Simulation summary

crystal & symmetry & system & method & remark & highest optical phonon frequency at Γ [cm⁻¹] & observed \\
\hline
SnGeTiSiO8 & #44 & - & GGA-PBEsol & without LO-TO splitting & 812 & - \\
R8 Si & R-3 & - & GGA-PBEsol & without LO-TO splitting & 489 & Si (diamond cubic, Fd-3m): highest zone-centre phonon 520 cm⁻¹ (single crystal, micro-Raman) \\
cubic strontium titanate & - & ε_[111] = +1.5%, uniaxial & SevenNet-l3i5 (machine-learned potential) & without LO-TO splitting & 508 & unstrained SrTiO3 (cubic perovskite, Pm-3m): highest zone-centre phonon 546 cm⁻¹ (earlier experimental reports) \\
Ti2PbBaO6 & #123 & at a pressure of 15 GPa & GGA-PBEsol & without LO-TO splitting & 773 & - \\
Bi3Sr2Cs5 & #139 & - & GGA-PBEsol & without LO-TO splitting & 108 & - \\
AlTi3HfN3 & #187 & - & PET-OMat-S (machine-learned potential) & without LO-TO splitting & 578 & - \\
B1 zirconium nitride & - & - & GGA-PBE & without LO-TO splitting & 480 & - \\
wurtzite ZnO & P63mc & - & CHGNet 0.3.0 (machine-learned potential) & without LO-TO splitting & 473 & highest zone-centre phonon 552 cm⁻¹ (the silent B1 mode, at 10 K, by inelastic neutron scattering, on a single crystal) \\
cesium silver indium chloride double perovskite & #225 & ε_[111] = +2%, uniaxial & GGA-PBEsol & without LO-TO splitting & 273 & unstrained Cs2AgInCl6 (Fm-3m): highest zone-centre phonon 298 cm⁻¹ (powder, Raman spectroscopy) \\
PbSbAsO6 & #149 & +2% isotropic strain within the (0001) plane & GGA-PBE & without LO-TO splitting & 640 & - \\
L12 Cu3Pd & #221 & - & PW91 & without LO-TO splitting & 240 & - \\
WC-type niobium nitride & - & - & r²SCAN & without LO-TO splitting & 534 & - \\